DFT results

Compound & Symmetry & Case & Method & Remark & Result & measured \\
\hline
CeLaTa2Se2 & P4mm & - & MS2 & - & DOS near E$_F$ (about ±0.4 eV) 1.329 states/eV per atom & - \\
NiPd & P-6m2 & 1 + 1 superlattice & DFT (PBEsol) & - & DOS near E$_F$ (about ±0.4 eV) 1.585 states/eV per atom; spin polarization near the Fermi level -69.27 %; highest spin magnetic moment among all atomic sites 0.868 μ_B & - \\
Sr2ScReO6 & Fm-3m & - & AM05 & - & DOS near E$_F$ (about ±0.4 eV) 0.402 states/eV per atom & - \\
orthorhombic ZrNbTi$_2$Ge$_4$ & Pmmm & 1 + 1 superlattice & DFT (PBE) & - & DOS near E$_F$ (about ±0.4 eV) 0.553 states/eV per atom & - \\
In2Al4As4BiP & P3m1 & 1 + 1 superlattice & r2SCAN meta-GGA & - & DOS near E$_F$ (about ±0.4 eV) 0.133 states/eV per atom & - \\
tetragonal Sr$_2$HfTaO$_6$ & P4/mmm & 1 + 1 superlattice & DFT (PBE) & - & DOS near E$_F$ (about ±0.4 eV) 0.181 states/eV per atom & - \\
monoclinic PdNiGeSi & Pm & - & DFT-LDA & - & DOS near E$_F$ (about ±0.4 eV) 0.306 states/eV per atom & - \\
tetragonal CoCuAl$_2$ & P4/mmm & - & r2SCAN meta-GGA & - & DOS near E$_F$ (about ±0.4 eV) 0.285 states/eV per atom; spin polarization near the Fermi level 1.59 %; highest spin magnetic moment among all atomic sites 0.725 μ_B & - \\
Be2YNbSi2 & P-3m1 & - & r2SCAN meta-GGA & - & DOS near E$_F$ (about ±0.4 eV) 0.220 states/eV per atom & - \\
W2Re & Fmmm & - & r2SCAN meta-GGA & - & DOS near E$_F$ (about ±0.4 eV) 0.698 states/eV per atom & - \\
orthorhombic ordered Al$_{0.25}$In$_{0.25}$Ga$_{0.5}$Sb & P222 & 1 + 1 superlattice & r2SCAN meta-GGA & - & DOS near E$_F$ (about ±0.4 eV) 0.378 states/eV per atom & - \\
bcc Fe & Im-3m & - & DFT (PBEsol) & - & DOS near E$_F$ (about ±0.4 eV) 0.939 states/eV per atom; spin polarization near the Fermi level 35.08 %; highest spin magnetic moment among all atomic sites 2.084 μ_B; polarization-averaged intraband plasma energy 7.050 eV; direction-averaged ρλ 5.040 10⁻¹⁶ Ω m² & ordered moment = 2.2 μB (for Fe, polarized neutron diffraction), plasma energy = 4.09 eV (by Drude fit to optical constants) \\
tetragonal Fe$_2$Co$_2$N & P4/mmm & - & DFT (PBEsol) & - & DOS near E$_F$ (about ±0.4 eV) 0.984 states/eV per atom; spin polarization near the Fermi level -53.94 %; highest spin magnetic moment among all atomic sites 2.213 μ_B & - \\
tetragonal LiSc & P4/nmm & 4 + 4 superlattice & r2SCAN meta-GGA & - & DOS near E$_F$ (about ±0.4 eV) 1.140 states/eV per atom & - \\
A15 Mo$_3$Ge & Pm$\bar{3}$n & - & DFT (PBEsol) & - & DOS near E$_F$ (about ±0.4 eV) 0.467 states/eV per atom & - \\
Pd2Fe2CoPtNi2 & Pmmm & 2 + 2 superlattice & DFT (PBEsol) & - & DOS near E$_F$ (about ±0.4 eV) 0.876 states/eV per atom; spin polarization near the Fermi level -58.03 %; highest spin magnetic moment among all atomic sites 3.134 μ_B & - \\
TaWMo2P4 & Pmm2 & - & DFT (PBE) & - & DOS near E$_F$ (about ±0.4 eV) 0.437 states/eV per atom & - \\
tetragonal NiPtFe$_2$ & P4/mmm & 3 + 3 superlattice & RPBE & - & DOS near E$_F$ (about ±0.4 eV) 0.804 states/eV per atom; spin polarization near the Fermi level -52.42 %; highest spin magnetic moment among all atomic sites 2.865 μ_B & - \\
AgAu & P3m1 & 2 + 2 superlattice & TPSS & doubtful & DOS near E$_F$ (about ±0.4 eV) 0.270 states/eV per atom & - \\
tetragonal ordered Zr$_{0.5}$Ti$_{0.5}$CrN$_2$ & P4/mmm & 1 + 1 superlattice & TPSS & - & DOS near E$_F$ (about ±0.4 eV) 0.341 states/eV per atom; spin polarization near the Fermi level -3.62 %; highest spin magnetic moment among all atomic sites 2.557 μ_B & - \\
hexagonal ZrMoN$_2$ & P$\bar{6}$m2 & - & r2SCAN meta-GGA & - & DOS near E$_F$ (about ±0.4 eV) 0.456 states/eV per atom & - \\
orthorhombic TaWSiGe & Pmm2 & 2 + 2 superlattice & DFT (PBE) & - & DOS near E$_F$ (about ±0.4 eV) 0.463 states/eV per atom & - \\
CrSiMo2N4 & P-6m2 & 1 + 1 superlattice & r2SCAN meta-GGA & - & DOS near E$_F$ (about ±0.4 eV) 0.484 states/eV per atom & - \\
TaCo2Al & P4/mmm & - & DFT-LDA & - & DOS near E$_F$ (about ±0.4 eV) 0.758 states/eV per atom & - \\